Computed values

| Compound | Space group | Case | Method | Remark | Result |
|---|---|---|---|---|---|
| CaHf3N4(021) slab | Cmmm | - | RPBE | on (021), O next to Ca, H to Ca and N | barrier to splitting adsorbed H2O in RPBE 0.15 eV; transition-state energy for splitting H2O in RPBE -0.245 eV |
| CaPbTe2(10-14) slab | R-3m | against: Si | r²SCAN+rVV10 | - | semilocal ionisation energy 4.53 eV; semilocal electron affinity 2.66 eV |
| Ba2CaTeO6 | Fm-3m | - | an estimate of Ce³⁺'s light (r²SCAN+U ΔSCF and a learned potential's force constants) | - | estimated Stokes shift of Ce³⁺ 0.27 eV; estimated width of each of Ce³⁺'s two emission bands at 300 K 241 meV |
| CePt3B | P4mm | - | r2SCAN | - | energy of formation -0.97 eV/atom |
| ScPtGe | Pnma | - | r²SCAN+rVV10 | - | net moment 0.00 μB/atom |
| SrMg5 | P6_3/mmc | - | r2SCAN | - | energy of formation -0.04 eV/atom |
| Al4SiC4 | P6_3mc | H at an interstitial site | the study of a defect (r²SCAN, against HSE06's band edges) | - | defect's formation energy in mid-gap, under the growth that favours it 1.25 eV |
| LuWO4(010) slab | P2/c | - | r²SCAN+U | - | adsorption energy of NH3 on a metal or metalloid ion -1.12 eV |
| Hg3ZnSe4 | I-42m | - | r²SCAN+rVV10 | - | computed band gap 0.00 eV |
| SrMg2O3 | Immm | - | HSE06 | - | volume 12.2 Å³/atom |
| LaPdIn5 | P4/mmm | - | r²SCAN+rVV10 | - | computed band gap 0.00 eV |
| Y2Cu2Ge3 | Cmcm | - | r²SCAN+rVV10 | - | volume 18.0 Å³/atom |
| Y5CuTe4(310) slab | I4/m | - | r²SCAN+rVV10 | - | surface energy 0.72 J/m2 |
| MgNb2O6 | Pbcn | - | r2SCAN | - | mean linear thermal expansion at 300 K in the full quasi-harmonic approximation by r2SCAN 6.4 10⁻⁶/K; share of the positive part of the expansion at 300 K that modes with a negative Grüneisen parameter cancel, by r2SCAN 1 % |
| MgZrBi | P4/nmm | - | PBEsol | - | density 7.53 g/cm³; energy above competing phases -85 meV/atom; states at Fermi level 0.25 per eV per atom |
| Y2Se3 | Fddd | (010) surface | r2SCAN | - | surface energy 0.49 J/m2 |
| Mo2SeS3 | P6_3/mmc | - | r²SCAN+rVV10 | - | energy of formation -0.93 eV/atom |
| NaGe2N3 | Cmc2_1 | - | r2SCAN | - | density 4.76 g/cm³; energy above competing phases -124 meV/atom; cohesive energy 4.19 eV/atom |
| Ag2HgGeTe3S | Cm | Zn at an interstitial site | the study of a defect (r²SCAN+rVV10, against HSE06's band edges) | - | defect's formation energy in mid-gap, under the growth that favours it 1.68 eV; interstitial's formation energy in mid-gap, from its element 0.32 eV |
| TaMnCo4 | F-43m | - | r2SCAN | - | shear modulus 82 GPa; Young's modulus 217 GPa |
| TiRhCu2(112) slab | I4/mmm | - | r²SCAN+rVV10 | - | surface energy 2.23 J/m2 |
| AcGaO3 | Pm-3m | (211) surface | r2SCAN | - | surface energy 1.39 J/m2 |
| Ni2MnGe | I4/mmm | - | r2SCAN | - | net moment 1.22 μB/atom |
| CsAgS3(010) slab | C2/c | - | the study of adsorption in HSE06+D4 (starting from r²SCAN+rVV10's structures) | - | adsorption energy of CO by HSE06+D4 -0.21 eV |
| chalcopyrite MgSnSb2 | - | - | r²SCAN+rVV10 | - | elongation of the equilibrium shape 1; flatness of the equilibrium shape 1; share of the equilibrium shape on its main form of face 29 %; mean surface energy of the equilibrium shape 0.614 J/m²; formation energy of a 5 nm particle -0.027 eV per atom; sphericity of the equilibrium shape 0.97 |
| AuAl35N36 | P3m1 | - | r2SCAN | - | volume 10.5 Å³/atom |
| BaNiO2(111) slab | Cmcm | treated as non-magnetic | r2SCAN | - | surface energy 1.14 J/m2 |
| AgSbTe2(0001) slab | R-3m | - | r2SCAN | - | surface energy 0.30 J/m2 |
| ZnGa2O4 spinel(110) slab | - | - | r²SCAN+U | - | surface energy 1.65 J/m2 |
| Ta2Te | P4/nmm | - | r²SCAN+rVV10 | - | energy of formation -0.25 eV/atom |
| ErNiO3 | Pnma | - | r2SCAN | 4f moments left out | net moment 0.20 μB/atom |
| KTlS | P2_1/m | - | r²SCAN+rVV10 | - | bulk modulus 21 GPa |